First-principles data

| Compound | Symmetry | Functional | Volume per atom [Å^3/atom] | experiment |
|---|---|---|---|---|
| bismite (bismuth sesquioxide) | - | revTPSS | 16.4 | volume = 16.51 Å³/atom (diffraction) |
| filled skutterudite CeFe4P12 | Im-3 | PBE | 13.9 | - |
| strontium gallium sulfide | Fddd | r2SCAN-L | 23.6 | - |
| half-Heusler TiNiSn | F-43m | optB88-vdW | 17.4 | volume = 17.44 Å³/atom (diffraction) |
| gallium chloride | C2/m | rVV10 | 28.4 | volume = 29.31 Å³/atom (diffraction) |
| zircon-type erbium vanadate | - | revPBE | 13.6 | volume = 13.17 Å³/atom (diffraction) |
| Cs2Ag2TiS4 | P42/mcm | r2SCAN-L | 28.2 | volume = 27.35 Å³/atom (153 K, diffraction) |
| chalcopyrite cadmium germanium diphosphide | I-42d | r2SCAN+rVV10 | 22.2 | volume = 22.15 Å³/atom (diffraction) |